DFT results

We ran vdW-DF-cx on a Ta dopant on a Mo site (next to 6 Se) in MoSSe (space group P-6m2) (1 in 8) and found that its calculated widest DOS gap near the Fermi level EF is 0.374 eV and its calculated HOMO-LUMO energy gap ΔEHL is 0.000 eV. In experiments on MoSSe (Janus 1H monolayer, P3m1), the optical gap is 1.75 eV (monolayer, 77 K, photoluminescence).
We ran PBEsol+U on Mn2SSe (space group R-3m) and found that its calculated widest DOS gap near the Fermi level EF is 1.513 eV and its calculated HOMO-LUMO energy gap ΔEHL is 1.513 eV.